DFT results

When Ga2MgS2Te2 in #5 is calculated with GGA-PBEsol, the hole eff. mass (directional harmonic avg.) is 0.293 m_0, the Voigt–Reuss–Hill shear modulus is 18.45 GPa, the Hill-averaged Young's modulus is 47.15 GPa, the ν (Hill average) is 0.278 and the polycrystalline longitudinal sound velocity is 3.721 km/s.
We ran r2SCAN+D3(BJ)-ATM on lithium tantalum oxide (LiTa3O8) in #8 and found that its effective mass of electrons is 2.36 m_0.
Measurements on CaB2O4 (Pbcn) find a formation enthalpy of -2031 kJ/mol (298 K). We ran SevenNet-0 (machine-learned potential) on CaB2O4 in #66 and found that its ΔEf is -2.67 eV/atom.
We ran AK13 on ordered Sn0.125Si0.875 in #25 (using the GeSi7 cell parameters) and found that its computed band gap is 0.96 eV.
When beryllium zinc sulfide (BeZn3S4) in #160 is calculated with PET-OMat-S (machine-learned potential), the ΔEf is -0.85 eV/atom.
When strontium thorium bromide (SrThBr6) in #148 (+2% biaxial strain in (0001), no Poisson relaxation) is calculated with HSE06 hybrid DFT, the computed band gap is 5.50 eV.
When barium platinum zinc germanide (BaPtZn2Ge) in #107 is calculated with HSE06 hybrid DFT, the near-Fermi-level density of states (DOS, window half-width ≈ 0.2 eV) is 0.346 states/eV per atom.
When the La-Sc-Ni-Sn compound LaScNi2Sn2 in #164 is calculated with GGA-PBEsol, the near-Fermi-level density of states (DOS, window half-width ≈ 0.2 eV) is 0.490 states/eV per atom, the Voigt–Reuss–Hill shear modulus is 48.18 GPa, the Hill-averaged Young's modulus is 123.8 GPa, the C11 is 182.9 GPa, the C12 is 89.60 GPa and the C13 is 50.86 GPa.
We ran GGA-PBEsol on ZnSiPSb in #9 and found that its incompressibility is 72 GPa.
When tin cobalt germanide (SnCoGe) in #216 is calculated with GGA-PBEsol, the ΔEf is -0.13 eV/atom.
When zinc cadmium telluride (ZnCd2Te3) in #156 is calculated with DFT-LDA, the volume per atom is 30.6 Å³/atom.
We ran HSE06 hybrid DFT on strontium gold silicide (Sr2Au3Si) in #25 and found that its volume per atom is 25.0 Å³/atom.
When the Mg-La-In compound Mg2La3In in #123 is calculated with HSE06 hybrid DFT (remark: doubtful: it includes the strain energy of another functional's geometry), the ΔEf is -0.32 eV/atom.
When LaHAt2 in P63/mmc is calculated with r2SCAN+D3(BJ), the volume per atom is 31.8 Å³/atom.
When rubidium sodium indium fluoride (Rb2NaInF6) in #87 is calculated with DFT-LDA, the lowest optical phonon frequency at Γ (imaginary shown as negative) is 42.98 1/cm.
We ran DFT-LDA on NaAgZnSnS4 in I-4 and found that its volume per atom is 22.7 Å³/atom.
As measured, SnO2 (P42/mnm) has a volume of 11.91 Å³/atom (diffraction). When α-PbO2-type SnO2 is calculated with PET-OMAD-S (machine-learned potential), the volume per atom is 11.9 Å³/atom.
Experimentally, unstrained KGdTe2 (R-3m) has a volume of 35.66 Å³/atom (diffraction). When potassium gadolinium telluride (KGdTe2) in #166 (uniaxial [0001] strain of -0.8%) is calculated with HSE06 hybrid DFT, the volume per atom is 36.3 Å³/atom.
We ran GGA-PBEsol on barium copper boride (BaCu3B2) in #191 and found that its ΔEf is 0.29 eV/atom.
When Ti3Pd5 in P4/mmm (+1.5% biaxial strain in the (001) plane) is calculated with GGA-PBEsol, the volume per atom is 15.3 Å³/atom.
When yttrium cobalt ruthenium phosphide (Y2CoRu3P4) in #21 is calculated with HSE06 hybrid DFT, the volume per atom is 14.8 Å³/atom.
When BiSb3STe5 in #6 is calculated with TM, the computed Eg (direct) is 0.248 eV.
We ran PET-OMAD-S (machine-learned potential) on the Ti-Pt-Cu compound TiPtCu in #187 (remark: without LO-TO splitting) and found that its ω_max(Γ) is 248 1/cm.
We ran GGA-PBEsol on NaYSTe in #160 (remark: without LO-TO splitting) and found that its ω_max(Γ) is 250 1/cm.